Benchmark for C20H14N2S6 (P21/c)

Volume: calculated: PET-MAD-S 1.6+D3(BJ) (machine-learned potential) 11.53 Å³/atom; r2SCAN+D3(BJ)-ATM 11.74 Å³/atom; HSE06+D3(BJ) 11.6 Å³/atom; r2SCAN+D3(BJ) 11.59 Å³/atom; rVV10 11.59 Å³/atom | expt.: 12.11 Å³/atom (271 K, diffraction)